First-principles data

r2SCAN meta-GGA predicts that LaSi2Ge2 (P-3m1) (using the LaAl2Ge2 cell parameters) has a N(E) within ~0.2 eV of EF of 0.519 states/eV per atom, a directionally averaged bare plasma frequency of 4.861 eV, an ωp (basal plane) of 4.796 eV, a free-carrier plasma energy in the c direction of 4.986 eV, a direction-averaged ρλ of 13.67 10⁻¹⁶ Ω m² and an in-plane ρ0 × λ (⊥ c) of 13.93 10⁻¹⁶ Ω m². PW91 gives ZrVB2 (P4/mmm) (on the lattice of ZrVC2) a N(E) within ~0.2 eV of EF of 0.338 states/eV per atom and a mean Fermi speed of 6.680 10⁵ m/s. DFT (PBEsol) gives TaMo (Pm-3m) a N(E) within ~0.2 eV of EF of 0.581 states/eV per atom, a mean Fermi speed of 8.092 10⁵ m/s, a G_VRH of 89.02 GPa, a VRH Young's modulus of 238.6 GPa, a c11 of 411.9 GPa and a c12 of 167.2 GPa. r2SCAN meta-GGA predicts that diamond cubic elemental tin (-2.4% strain applied along the [110] axis) has a N(E) within ~0.2 eV of EF of 0.034 states/eV per atom, a strain energy per atom of 4.319 meV atom⁻¹ and a uniaxial stress σ (positive in tension) of -1.583 GPa. RPBE gives hcp elemental magnesium (at p = 6 GPa) a N(E) within ~0.2 eV of EF of 0.367 states/eV per atom, a mean Fermi speed of 9.774 10⁵ m/s, a directionally averaged bare plasma frequency of 7.472 eV, an ωp (basal plane) of 7.264 eV, a free-carrier plasma energy in the c direction of 7.870 eV and a direction-averaged ρλ of 10.00 10⁻¹⁶ Ω m². DFT (PBEsol) gives Ti2CS (P63/mmc) (ε_biax = +2% in the (0001) plane) a N(E) within ~0.2 eV of EF of 0.267 states/eV per atom, a strain energy per atom of 11.69 meV atom⁻¹ and an average in-plane normal stress (+ tensile, − compressive) of 7.391 GPa. r2SCAN meta-GGA predicts that rock salt boron monophosphide has a N(E) within ~0.2 eV of EF of 0.350 states/eV per atom, a mean Fermi speed of 11.70 10⁵ m/s and an energy relative to zinc blende of 1222 meV atom⁻¹. DFT (PBEsol) gives Ge2C (I41/amd) a N(E) within ~0.2 eV of EF of 0.186 states/eV per atom, a G_VRH of 52.10 GPa, a VRH Young's modulus of 136.3 GPa, a c11 of 150.4 GPa, a c12 of 116.6 GPa and a c13 of 85.00 GPa. AM05 predicts that hcp elemental thallium has a N(E) within ~0.2 eV of EF of 0.437 states/eV per atom and a mean Fermi speed of 11.07 10⁵ m/s. r2SCAN meta-GGA gives titanium diantimonide (I4/mcm) (ε_biax = +1.5% in the (001) plane) (remark: doubtful) a N(E) within ~0.2 eV of EF of 0.248 states/eV per atom. RPBE gives hcp elemental lithium a N(E) within ~0.2 eV of EF of 0.492 states/eV per atom, a mean Fermi speed of 7.722 10⁵ m/s, a directionally averaged bare plasma frequency of 6.433 eV, an ωp (basal plane) of 6.341 eV, a free-carrier plasma energy in the c direction of 6.614 eV and a direction-averaged ρλ of 9.957 10⁻¹⁶ Ω m². Measurements on Li (Im-3m) find a plasma energy of 6.4 eV (by fitting optical data) and a plasma energy of 6.4 eV (Drude fit to optical data). DFT-LDA predicts that Ti2Li (I4/mmm) has a N(E) within ~0.2 eV of EF of 0.841 states/eV per atom and a mean Fermi speed of 2.832 10⁵ m/s. DFT (PBEsol) gives MgLi2In (Fm-3m) a N(E) within ~0.2 eV of EF of 0.300 states/eV per atom, a mean Fermi speed of 10.12 10⁵ m/s, a G_VRH of 23.48 GPa, a VRH Young's modulus of 57.01 GPa, a c11 of 45.00 GPa and a c12 of 27.34 GPa. r2SCAN meta-GGA gives ordered Nb0.5Ta0.5Mo (Fm-3m) (using the NbWMo2 cell parameters) a N(E) within ~0.2 eV of EF of 0.553 states/eV per atom, a directionally averaged bare plasma frequency of 8.361 eV and a direction-averaged ρλ of 6.587 10⁻¹⁶ Ω m². r2SCAN meta-GGA gives barium monogermanide (Cmcm) (using the BaSi cell parameters) a N(E) within ~0.2 eV of EF of 0.269 states/eV per atom, a mean Fermi speed of 3.379 10⁵ m/s, a directionally averaged bare plasma frequency of 1.837 eV and a direction-averaged ρλ of 61.55 10⁻¹⁶ Ω m². DFT (PBEsol) gives L21 HfCu2Al a N(E) within ~0.2 eV of EF of 0.300 states/eV per atom, a mean Fermi speed of 7.682 10⁵ m/s, a G_VRH of 55.07 GPa, a VRH Young's modulus of 146.9 GPa, a c11 of 192.6 GPa and a c12 of 123.9 GPa. DFT (PBEsol) predicts that HfCd3 (I4/mmm) has a N(E) within ~0.2 eV of EF of 0.690 states/eV per atom, a mean Fermi speed of 4.514 10⁵ m/s, a directionally averaged bare plasma frequency of 4.759 eV, an ωp (basal plane) of 4.637 eV, a free-carrier plasma energy in the c direction of 4.993 eV and a direction-averaged ρλ of 11.91 10⁻¹⁶ Ω m². r2SCAN meta-GGA gives fcc platinum (at p = 6 GPa) a N(E) within ~0.2 eV of EF of 1.708 states/eV per atom, a mean Fermi speed of 4.449 10⁵ m/s, a directionally averaged bare plasma frequency of 9.049 eV and a direction-averaged ρλ of 3.544 10⁻¹⁶ Ω m². When Pt (Fm-3m) at ambient pressure is measured, the plasma energy is 5.15 eV (Drude fit by eye to infrared optical constants). DFT (PBE) gives FeSe2 (Pnnm) (on the lattice of FeTe2) a N(E) within ~0.2 eV of EF of 0.990 states/eV per atom, a spin polarization near the Fermi level of -41.15 % and a maximum site-projected spin moment of 2.203 Bohr magnetons. DFT (PBEsol) gives V3S2 (R32) (on the lattice of Ni3S2) a N(E) within ~0.2 eV of EF of 1.029 states/eV per atom. DFT (PBE) gives VWN2 (Imm2) a N(E) within ~0.2 eV of EF of 0.520 states/eV per atom and a mean Fermi speed of 3.876 10⁵ m/s. DFT-LDA gives L12 TiRh3 a N(E) within ~0.2 eV of EF of 0.899 states/eV per atom and a mean Fermi speed of 4.159 10⁵ m/s. r2SCAN meta-GGA predicts that hcp elemental sodium has a N(E) within ~0.2 eV of EF of 0.454 states/eV per atom, a mean Fermi speed of 10.97 10⁵ m/s, a directionally averaged bare plasma frequency of 6.110 eV, an ωp (basal plane) of 6.112 eV, a free-carrier plasma energy in the c direction of 6.106 eV and a direction-averaged ρλ of 14.26 10⁻¹⁶ Ω m². Measurements on Na (Im-3m) find a plasma energy of 5.7 eV (Drude fit to optical data) and a plasma energy of 5.91 eV (from optical plasma edge, core polarisation neglected). Measurements on Na (bcc, Im-3m) find a plasma energy of 5.71 eV (optical). r2SCAN meta-GGA predicts that W2VN3 (P-6m2) has a N(E) within ~0.2 eV of EF of 0.475 states/eV per atom, a G_VRH of 216.2 GPa, a VRH Young's modulus of 544.7 GPa, a c11 of 680.8 GPa, a c12 of 173.3 GPa and a c13 of 228.4 GPa.